Calculated properties

Compound, Symmetry, System, experimental value, Theory, Remark, Highest zone-center phonon frequency [cm⁻¹]
RuOCl₂, -, "ultrathin sheet, -1% biaxial strain in its plane", -, PET-MAD-S 1.6 (machine-learned potential), without LO-TO splitting, 913
Mg₃Cd, No. 221, +2.4% uniaxial strain along [001], -, DFT (PBEsol), without LO-TO splitting, 253
Ga₄AlPAs₄, No. 160, -, -, SevenNet-0+D3(BJ) (machine-learned potential), without LO-TO splitting, 347
Sc₅BN₆, No. 155, -, -, MACE-MPA-0 (machine-learned potential), without LO-TO splitting, 736
Pb₂SSe, No. 166, at 4.5 GPa, -, DFT (PBE), without LO-TO splitting, 200
L12 TiNi₃, No. 221, -, -, DFT (PBEsol), without LO-TO splitting, 279
GeSiO₄, No. 18, -1.2% biaxial strain in the (100) plane, -, DFT (PBEsol), without LO-TO splitting, 858
GaAlSb₂, No. 160, +3.38% shear strain between [1-100] and [11-20], -, CHGNet 0.3.0+D3(BJ) (machine-learned potential), without LO-TO splitting, 274
WMoS2Se2, P-6m2, at 4 GPa, -, SevenNet-l3i5+D3(BJ) (machine-learned potential), without LO-TO splitting, 450
WC-type MoP, -, -, "highest zone-centre phonon = 409 cm⁻¹ (single crystal, Raman at room temperature)", SevenNet-0 (machine-learned potential), without LO-TO splitting, 328
Be12Pt, I4/mmm, +0.75% uniaxial strain along [001], -, DFT (PBE), without LO-TO splitting, 830
SnSi₄Ge₅, No. 119, -, -, GFN1-xTB (tight binding), without LO-TO splitting, 344
CdBeSSe, No. 25, -, -, DFT (PBEsol), without LO-TO splitting, 513
InGaO3, R3c, -, -, MACE-MPA-0+D3(BJ) (machine-learned potential), without LO-TO splitting, 624
ZnHF, No. 216, -, -, PET-OMat-S (machine-learned potential), without LO-TO splitting, 643
Al₂PAs, No. 160, -, -, PW91, without LO-TO splitting, 409